[PBEsol] alpha-cristobalite-like carbon dioxide: volume per atom = 7.6 Å3/atom [expt.: CO2 (Pa-3): volume = 14.82 Å³/atom (150 K, diffraction)]